* Rb₂HfCl₂I₄ (space group C2/m): HSE06 theoretical band gap 3.37 eV
* Sr₄GeS₅ (space group I4), at 4 GPa: TM theoretical band gap 2.01 eV
* MoCu (space group P2₁/m), on the lattice of MoAg: SCAN theoretical band gap 0.00 eV
* β-Si3N4 (space group P63/m), +1.12% shear strain between [0001] and [11-20]: HSE06 theoretical band gap 5.79 eV; vs measured: unstrained Si3N4 (amorphous): band gap = 5.0 eV (approximate value)
* gamma-TiAl, -2% uniaxial strain along [001]: HSE06 theoretical band gap 0.00 eV; vs measured: unstrained TiAl (phase not stated): band gap = 0 eV (metallic, no gap)
* SnGe₂Br₆ (space group C2/m): GW (G₀W₀@HSE06) theoretical band gap 3.21 eV
* MgS₂ (space group R3̄m): HSE06 theoretical band gap 2.10 eV
* HfZr₃C₄ (space group Cmmm): r2SCAN-L theoretical band gap 0.00 eV
* GePb2Si2C4Sn (space group P1), +1% uniaxial strain along [001]: HSE06 theoretical band gap 1.08 eV
* NaGaSSe (space group I212121): HSE06 theoretical band gap 3.33 eV
* CaAuB (space group P-6m2), on the lattice of CaIrB: HSE06 theoretical band gap 0.00 eV
* Hf₄TiS₆Se₄ (space group P3m1): PBEsol+DMFT theoretical band gap 0.35 eV
* NaAlO₂ (space group I4̄2d): r2SCAN theoretical band gap 4.87 eV
* SrCu2SiS4 (space group I-42m): PBE0 theoretical band gap 3.24 eV; vs measured: SrCu2SiS4 (P3121): band gap = 3.04 eV (powder, 295 K, diffuse reflectance)
* NaLuTe₂ (space group P3̄m1): HSE06 theoretical band gap 2.01 eV
* MgAl₂O₄ spinel (space group Fd3̄m): RS-DDH theoretical band gap 8.79 eV